DFT results

crystal, symmetry, case, method, remark, ionization energy [eV], experimental value
As2SSe2, -, free-standing 2D crystal, AM05, doubtful, 5.17, -
ZnBi(001) slab, Pbca, 8.2 Å thin film, DFT-r2SCAN, -, 4.19, -
ordered Cd0.25Zn0.75S0.5Se0.5(11-20) slab, P3m1, 6.0 Å thin film, DFT-PBE, -, 5.93, -
ordered AlTe0.5Se0.5, -, free-standing 2D crystal, revPBE+D3, doubtful, 5.29, -
W2MoS4Se2, -, "neutral sulfur monovacancy (site 2 of 4) in a sheet, supercell size: 27 atoms", HSE06@PBE, doubtful, 6.01, -
ZrAsBr, P3m1, "free-standing 2D crystal, 5 ML", PBE+D3(BJ), doubtful, 5.97, -
CuPt-ordered GaAs0.5Sb0.5(11-20) slab, R3m, 4.2 Å thin film, DFT-PBE, -, 5.04, -
ordered Ge0.75Si0.25(10-11) slab, R-3m, 10.3 Å thick hydrogen-passivated film, DFT-PBEsol, -, 4.53, -
Sb2S3, R-3m, "free-standing 2D crystal, 1-layer-thick film", PBE+D3, -, 5.89, -
WTiO4(001) slab, P2_1/c, 9.9 Å thin film, DFT-PBE, -, 4.87, -
SiO2, C2221, "(110) surface, 4.4 Å film", DFT-PBEsol, -, 8.37, SiO2 (amorphous): ionisation energy = 9.4 eV
2H-ZnS(10-10) slab, -, 6.6 Å thin film, WC, -, 6.00, ZnS (phase not stated): ionisation energy = 7.6 eV
BVS4(100) slab, I-4, 5.1 Å thin film, DFT-PBEsol, -, 5.88, -
galena (PbS), -, "(001) face, 17.7 Å thin film", r²SCAN+rVV10, -, 4.51, PbS (Fm-3m): ionisation energy = 5 eV (photoemission threshold)
ordered Mg0.5Zn0.5O(11-20) slab, P3m1, 9.9 Å thin film, DFT-PBE, -, 5.77, -
BiSbSeTe2, R3m, "free-standing 2D crystal, 1-layer-thick film", r²SCAN+rVV10, doubtful, 5.74, -
Zn2NCl, P3m1, "free-standing 2D crystal, 1-layer-thick film", DFT (LDA), doubtful, 4.38, -
gamma-GaSe, -, "free-standing 2D crystal, 4 ML", HSE06@PBE, doubtful, 5.59, GaSe (P-6m2): ionisation energy = 5.4 eV (ultraviolet photoemission in ultrahigh vacuum)
NaBaP(10-10) slab, P-62m, 13.6 Å thin film, DFT-r2SCAN, -, 2.38, -
In2GaSb3(100) slab, I-4m2, 9.2 Å thin film, DFT-PBE, -, 4.53, -
W2Se3S, Cm, "sheet, 2 layers", PBE+D3(BJ), doubtful, 5.26, -
In2AlAs3(100) slab, I-4m2, 8.5 Å thin film, DFT-PBE, -, 4.99, -
Pb3SnI8, P2/m, "sheet, 2 layers", PBE+D3(BJ), -, 5.96, -
Pb2SnS2Se(11-20) slab, P3m1, 8.5 Å thin film, DFT-PBE, -, 4.42, -